DFT results

ZnGeN2 (space group R3m) by PET-MAD-S 1.6+D3(BJ) (machine-learned potential) (remark: without LO-TO splitting) → ω_max(Γ) 809 1/cm [measured: ZnGeN2 (Pna21): highest zone-centre phonon 785.9 cm⁻¹ (single crystal, polarized micro-Raman)]